Calculated properties

1. FeTi2Si2 (P4/mbm, no. 127): MACE-MPA-0 (machine-learned potential) enthalpy of formation -0.7 eV/atom
2. MgCd3Ta4Cu16 (P-43m, no. 215): DFT-r2SCAN enthalpy of formation 0.1 eV/atom
3. Sn6Te3Se2 (C2/m, no. 12): AM05 (remark: doubtful: it includes the strain energy of another functional's geometry) enthalpy of formation -0.2 eV/atom
4. InCuSnS3 (Ama2): DFT-r2SCAN enthalpy of formation -0.5 eV/atom
5. TaW3Co6 (P1, no. 1): DFT-r2SCAN enthalpy of formation 0.2 eV/atom
6. BaSr3Mg4Ag4 (Amm2): PET-OMat-S (machine-learned potential) enthalpy of formation -0.2 eV/atom
7. La5PSe4 (I4/mmm, no. 139): DFT-r2SCAN enthalpy of formation -2.2 eV/atom
8. Cd2OSe (Cmc21, no. 36): DFT (LDA) (remark: doubtful: it includes the strain energy of another functional's geometry) enthalpy of formation -0.8 eV/atom
9. RuRhPt2Al4 (P4mm, no. 99): DFT-PBEsol enthalpy of formation -0.9 eV/atom
10. ThFe2Ge2 (I4/mmm): MACE-MPA-0 (machine-learned potential) enthalpy of formation -0.5 eV/atom
11. VW3N4 (Imm2, no. 44): r2SCAN-L (remark: doubtful: it includes the strain energy of another functional's geometry) enthalpy of formation -0.5 eV/atom
12. scheelite-type CaMoO4 (I41/a): DFT-PBEsol enthalpy of formation -2.6 eV/atom; vs experimental value: formation enthalpy -1546 kJ/mol (298 K, Kubaschewski's thermochemical tables)